Calculated properties

* BaTiS₃ (R3m): SCAN atomic volume 23 Å³ per atom [experiment: BaTiS3 (P63/mmc): volume = 22.92 Å³/atom (diffraction)]
* AgNiAl₂ (Pmm2), P = 16 GPa: DFT-r2SCAN atomic volume 13 Å³ per atom
* TiCo₂Al (P4/mmm), under biaxial strain of +2% in the (110) plane: MACE-MPA-0 (machine-learned potential) atomic volume 13 Å³ per atom
* Sr₂Bi₂O₅ (P2₁/c), at the lattice parameters of Ba₂Bi₂O₅: HSE06@PBE theoretical VBM–CBM gap 3.2 eV
* GeS, sheet, under an in-plane biaxial strain of -1.5%: MACE-MPA-0 (machine-learned potential) (remark: without LO-TO splitting) maximum zone-center phonon frequency (no LO-TO splitting) 301 cm⁻¹
* LuNbO₄ (P4̄m2), P = 20 GPa: PET-MAD-S 1.6 (machine-learned potential) atomic volume 10 Å³ per atom
* RuSi₂ (Fm3̄m): PET-OMat-S (machine-learned potential) (remark: without LO-TO splitting) maximum zone-center phonon frequency (no LO-TO splitting) 290 cm⁻¹
* ordered Nb₀.₅Ta₀.₅C (P6̄m2): PET-OMat-S (machine-learned potential) (remark: without LO-TO splitting) maximum zone-center phonon frequency (no LO-TO splitting) 651 cm⁻¹
* C, sheet, uniaxial strain of -0.5% in the sheet plane, transverse to the shortest primitive vector: GFN1-xTB (tight binding) (remark: doubtful: the k-mesh, or the interpolation on it, may be too coarse) energy difference ΔE with respect to the unstrained lattice 0.534 meV/atom, uniaxial stress (tension positive) -1.536 N/m
* TiNbCN (R3m): DFT-PBE mass per unit volume 6.599 g/cm³, nearest-neighbor distance averaged over all atoms 2.165 Å, a 3.088 Å, length of lattice vector c 15.25 Å, mean bond length between the Ti site and its 6 nearest neighbours 2.166 Å
* ordered Si₀.₅Ge₀.₁₂₅Sn₀.₃₇₅ (P2), under biaxial strain of -2% in the (001) plane: DFT-r2SCAN a 5.749 Å, b 5.804 Å, length of lattice vector c 5.974 Å, mass per unit volume 4.508 g/cm³, nearest-neighbor distance averaged over all atoms 2.468 Å, shortest Sn nearest-neighbour distance 2.562 Å
* La2PN (P4/mmm): DFT-r2SCAN E_f -1.4 eV atom⁻¹